Simulation summary

* Bi1.467As0.533Te3 in R-3m, rhombohedral, random solid solution: r2SCAN+rVV10 volume per atom 33.6 Å³ per atom
* Ta0.476Nb0.524Te2 in C2/m, monoclinic, random solid solution: r2SCAN+rVV10 volume per atom 26.7 Å³ per atom
* Ag0.2Cu1.8ZnSnS4 in I-42m, tetragonal, random solid solution: r²SCAN volume per atom 20.1 Å³ per atom
* InSbS2 in R-3m, rhombohedral: r2SCAN+rVV10 volume per atom 24.6 Å³ per atom
* Pt3Ge0.5Ga0.5 in I4/mcm, random alloy: r²SCAN (remark: The cell didn't keep the structure that is given, since the atoms of one kind of site moved 0.10 Å together, so its values are those of a distorted form) volume per atom 15.1 Å³ per atom
* chalcopyrite MgSiAs2 in I-42d, tetragonal: r²SCAN volume per atom 23.4 Å³ per atom
* CaRhSn in P4/nmm, tetragonal: r2SCAN+rVV10 volume per atom 22.9 Å³ per atom
* CaGe0.733Sn0.267 in Cmcm, orthorhombic, random solid solution: r²SCAN volume per atom 26.2 Å³ per atom
* GdTaO4 in P2/c: r²SCAN volume per atom 12.6 Å³ per atom; vs observed: volume = 12.61 Å³/atom (diffraction)
* Ti0.75Fe2.25AlC in Pm-3m, random alloy: r²SCAN volume per atom 12.0 Å³ per atom
* La0.25Sc0.75VO4 in I41/amd, tetragonal, random solid solution: r²SCAN volume per atom 12.6 Å³ per atom
* Sc1.8In0.2Si2O7 in C2/m, monoclinic, random solid solution: r²SCAN volume per atom 11.6 Å³ per atom
* Ba0.65Sr0.35MoO4 in I41/a, tetragonal, random solid solution: r²SCAN volume per atom 16.0 Å³ per atom
* Hf3GeO8 in I-42m, tetragonal: r²SCAN volume per atom 10.8 Å³ per atom
* Mg0.733Pt0.267S in Fm-3m, cubic, random solid solution: r²SCAN (remark: The cell didn't keep the structure that is given, since its atoms lie 0.33 Å (rms) from their sites, so its values are those of a distorted form) volume per atom 18.0 Å³ per atom
* Pd0.746Cu0.254 in Fm-3m, cubic, random solid solution: r²SCAN volume per atom 14.1 Å³ per atom
* Ba2TaO4 in I4/mmm, tetragonal: r²SCAN volume per atom 16.0 Å³ per atom
* Ba3Nb16O23 in Cmmm, orthorhombic: r²SCAN volume per atom 13.0 Å³ per atom
* pyrochlore La2Ir2O7: r²SCAN volume per atom 13.1 Å³ per atom
* KLiSnTe2 in C2/m, monoclinic: r2SCAN+rVV10 volume per atom 33.2 Å³ per atom
* MoNi4 in I4/m: r²SCAN volume per atom 11.3 Å³ per atom; vs observed: volume = 11.66 Å³/atom (diffraction)
* FeRe2O8 in C2/m, monoclinic: r2SCAN+U+rVV10 volume per atom 14.4 Å³ per atom
* Cu0.492Ag0.508 in Fm-3m, cubic, random solid solution: r²SCAN volume per atom 14.5 Å³ per atom
* Mn2TeSe3 in Pm, monoclinic: r2SCAN+rVV10 volume per atom 22.2 Å³ per atom
* Mo3Si0.75Ga0.25 in Pm-3n, cubic, random solid solution: r²SCAN volume per atom 14.7 Å³ per atom
* In2O3 in Pbcn: r²SCAN volume per atom 12.3 Å³ per atom; vs observed: In2O3 (R-3c): volume = 12.61 Å³/atom (diffraction)
* SrFeB in P4/nmm: r2SCAN+rVV10 volume per atom 20.0 Å³ per atom
* Be0.933V0.067Te in F-43m, random alloy: r²SCAN volume per atom 23.2 Å³ per atom
* Ba0.75Ca0.25WO4 in I41/a, tetragonal, random solid solution: r²SCAN volume per atom 15.9 Å³ per atom
* Ti5Ge0.75Si2.25 in P63/mcm, hexagonal, random solid solution: r²SCAN volume per atom 15.5 Å³ per atom
* Fe0.5Ni1.5MnAl in I4/mmm, tetragonal, random solid solution: r²SCAN volume per atom 12.0 Å³ per atom
* HfTi2N2 in Immm: r²SCAN volume per atom 12.3 Å³ per atom